First-principles data

Q: What does r2SCAN+DMFT at 600 K with a fixed double counting give for Mn₃Fe₃Ga₂ in P4̄m2 (double counting: fixed, bands: r2scan, kelvin: 600)?
A: The magnetic-ion character at the poorer band edge in DMFT, set to 0 if gapless or if a wide band determines the gap is 0.00 % and the DMFT lasting moment m averaged over the Mn sites is 2.63 μ_B.

Task: estimate the HSE06 under pressure (with r2SCAN's cells and pressures) result for BaVN2 in Cmce.
Answer: HSE06 volume deformation potential of the minimum direct band gap 0.67 eV

Q: What does HSE06 give for AgCdAlTe₃ in C222₁?
A: The calculated direct band gap is 1.87 eV and the calculated electronic band gap Eg with SOC included is 1.64 eV.

Q: What does r2SCAN give for ordered Mg₀.₅Hg₀.₅Te in R3m?
A: The atomic volume is 34.6 Å3/atom.

Task: estimate the r2SCAN result for cryolite-type Na₃InF₆.
Answer: G 23 GPa and elastic modulus (E) 60 GPa

Task: estimate the r2SCAN result for Nd2Fe15Al2 in R-3m (remark: 4f moments left out).
Answer: ferromagnetic stabilization energy at fixed geometry 111.0 meV per magnetic atom, change in ferromagnetic stabilization energy per 1% increase in volume 0.71 meV per magnetic atom, moment magnitude with parallel spin alignment relative to that with antiparallel alignment 1.04 and excess volume ΔV/V of the FM configuration over the antiparallel configuration 0.53 %

Q: What does r2SCAN give for the (301) surface of CsHg8 in I4/mmm?
A: The surface formation energy is 0.13 J/m2.

Experiment gives ZnGa2O4 (Fd-3m) a Young's modulus of 227 GPa (polycrystal).
Q: What does r2SCAN+rVV10 give for spinel ZnGa₂O₄ in Fd3̄m?
A: The G is 87.3 GPa and the elastic modulus (E) is 229 GPa.